Calculated properties

According to PET-MAD-S 1.6 (machine-learned potential), SnPb3Ge4 (space group P3m1) has an elastic constant C44 of 16.92 GPa, a Poisson's ratio (Hill average) of 0.325, a longitudinal speed of sound in a polycrystal of 3.144 km/s, a transverse speed of sound in a polycrystal of 1.601 km/s and an elastic Debye temperature of 169.6 K.
According to hybrid DFT (HSE06), Co2Ge2Sn (space group P-3m1, trigonal) (remark: without LO-TO splitting) has a top optical phonon of 335 cm-1.
At the DFT (r2SCAN) level, CoMo2 (space group I4/mcm, tetragonal) shows a density of 10.04 g/cm³, a mean distance to the nearest neighbour of 2.478 Å, a lattice constant a of 5.904 Å, a lattice constant c of 4.759 Å and a mean distance from the Mo site to its 15 nearest neighbours of 2.871 Å.
According to DFT (r2SCAN), Al3CoCuNi (space group P3m1, trigonal) ((11-20) biaxial strain, ε = +0.8%) has a theoretical band gap of 0.00 eV.
According to hybrid DFT (HSE06), La4O12Ti3 (space group R-3, rhombohedral) ((0001) biaxial strain, ε = +0.75%) has a theoretical smallest direct gap of 4.507 eV. As measured, unstrained La4O12Ti3 (R-3) has a band gap of 3.95 eV (powder, diffuse reflectance onset).
According to M06-2X, N2SeTh2 (space group P-3m1, trigonal) has a theoretical band gap of 4.89 eV.
According to DFT (r2SCAN), HfRuTiSi2 (space group I-4m2) has an elastic constant C33 of 312.1 GPa, an elastic constant C44 of 69.23 GPa, a Poisson's ratio (Hill average) of 0.349, a longitudinal speed of sound in a polycrystal of 5.651 km/s, a transverse speed of sound in a polycrystal of 2.719 km/s and an elastic Debye temperature of 363.1 K.
At the r2SCAN+D3(BJ) level, mercury(I) iodide (HgI) (space group I4/mmm, tetragonal) (remark: doubtful: two programs disagree under rev-vdW-DF2) shows a theoretical band gap of 1.76 eV. Experiment gives HgI (I4/mmm) a band gap of 2.37 eV (at 300 K, by optical absorption, on a single crystal).
According to DFT-PBEsol, In3Ru6Ta2Zr (space group Cmmm, orthorhombic) has a longitudinal speed of sound in a polycrystal of 5.411 km/s, a transverse speed of sound in a polycrystal of 2.939 km/s and an elastic Debye temperature of 387.2 K.
At the DFT-PBEsol level, GaInS5Te (space group P1, triclinic) (remark: doubtful: it relaxed to a cell whose proportions differ from the given one's by over 8%) shows a volume of 26.2 Å³/atom.
At the DFT (r2SCAN) level, AgBi2CoIn2 (space group F222, orthorhombic) shows a volume of 23.1 Å³/atom.
At the DFT-PBEsol level, HfSi4Ti2Zr (space group Pm, monoclinic) shows a density of states within about 0.2 eV of the Fermi level of 0.278 states/eV per atom, a shear modulus (Hill average) of 103.1 GPa, a Young's modulus (Hill average) of 253.2 GPa, a Poisson's ratio (Hill average) of 0.228, a longitudinal speed of sound in a polycrystal of 6.820 km/s and a transverse speed of sound in a polycrystal of 4.047 km/s.
According to MACE-MPA-0 (machine-learned potential), As3Ga7P3Sb (space group R3m, rhombohedral) (-1.2% axial strain in the [0001] direction) has an energy relative to the unstrained cell of 1.212 meV/atom and a uniaxial stress, positive in tension of -1.396 GPa.
According to DFT-PBEsol, orthorhombic indium vanadate (-1.6% axial strain in the [100] direction) has a static permittivity of 9.3.
At the optB88-vdW level, NaPPtS4 (space group I4/mcm, tetragonal) shows a volume of 23.5 Å³/atom.
At the HSE06+BSE level, ordered Mg0.5Zn0.5O (space group R3m, rhombohedral) (at 2 GPa) shows a refractive index at 589 nm with excitons of 2.022.
At the optB88-vdW level, AlInSc (space group F-43m, cubic) (remark: without LO-TO splitting) shows a top optical phonon of 284 cm-1.
According to hybrid DFT (HSE06), In3GaSbAs3 (space group P3m1) has a theoretical band gap of 0.00 eV.
According to PET-MAD-S 1.6+D3(BJ) (machine-learned potential), Ga2InSb3 (space group I-4m2, tetragonal) has a shear modulus (Hill average) of 25.45 GPa, a Young's modulus (Hill average) of 64.79 GPa, an elastic constant C11 of 86.14 GPa, an elastic constant C12 of 19.51 GPa, an elastic constant C13 of 36.68 GPa and an elastic constant C33 of 70.38 GPa.
According to DFT (r2SCAN), GaIO6Ra (space group P312, trigonal) has an energy of formation of -1.59 eV/atom.
According to r2SCAN+rVV10, BeAg2TiS4 (space group I-42m) (-3% uniaxial strain along [100]) has an energy relative to the unstrained cell of 1.944 meV/atom and a uniaxial stress, positive in tension of -0.996 GPa.
According to DFT (LDA), O7P2Te2 (space group C2/m, monoclinic) has a mean electron mass of 1.05 m_e.
At the DFT-PBEsol level, Ti4RuIrSi4 (space group C2/m) shows a volume of 14.5 Å³/atom.
According to DFT (r2SCAN), AgCr2O8Sc (space group I-4m2, tetragonal) has a theoretical smallest direct gap of 0.815 eV.